Calculated properties

When NaYSe2 (Fd-3m) is calculated with PBE, the total magnetic moment per atom is 0.00 Bohr magnetons per atom.
We ran PBEsol on GaRe2O6 (P42/mnm, No. 136) and found that its total magnetic moment per atom is 0.00 Bohr magnetons per atom.
We ran PBE on K2PtCl6-type Rb2MoCl6 and found that its total magnetic moment per atom is 0.22 Bohr magnetons per atom.
We ran r2SCAN on IrF5 (iridium pentafluoride) (Cmc21, No. 36) and found that its total magnetic moment per atom is 0.00 Bohr magnetons per atom.
We ran r2SCAN+rVV10 on KOH·H2O (Pmm2) and found that its total magnetic moment per atom is 0.00 Bohr magnetons per atom.
We ran r2SCAN on epsilon-molybdenum trioxide and found that its total magnetic moment per atom is 0.00 Bohr magnetons per atom.
We ran r2SCAN on Ca3Mn4Si4 (I4/mmm, No. 139) and found that its total magnetic moment per atom is 0.00 Bohr magnetons per atom.
When RhSb2 (Pnnm) is calculated with PBE, the total magnetic moment per atom is 0.00 Bohr magnetons per atom.
When CrOF (P42/mmc, No. 131) is calculated with r2SCAN+rVV10, the total magnetic moment per atom is 0.00 Bohr magnetons per atom.
We ran r2SCAN+rVV10 on GdMg (P4/mmm) and found that its total magnetic moment per atom is 0.00 Bohr magnetons per atom. Experimentally, GdMg (Pm-3m) has a net moment of 2.5 μB/atom (roughly, the net moment of a canted state, at a low temperature, by magnetisation measurements).
We ran PBE on Rb2OsO5 (P63/mmc, No. 194) and found that its total magnetic moment per atom is 0.00 Bohr magnetons per atom.
When Co3MnO4 (R-3m, No. 166) is calculated with r2SCAN+U, the total magnetic moment per atom is 0.00 Bohr magnetons per atom.
We ran r2SCAN on Gd2FeTe4 (Fd-3m, No. 227) (remark: the magnetic order is undecided) and found that its total magnetic moment per atom is 2.57 Bohr magnetons per atom.
We ran r2SCAN+rVV10 on AgTaS2 (P63mc) and found that its total magnetic moment per atom is 0.00 Bohr magnetons per atom.
We ran PBE on EuGa2 (P63/mmc, No. 194) and found that its total magnetic moment per atom is 2.33 Bohr magnetons per atom.
When Zr4TiSn2Sb2 (C2221, No. 20) is calculated with r2SCAN, the total magnetic moment per atom is 0.00 Bohr magnetons per atom.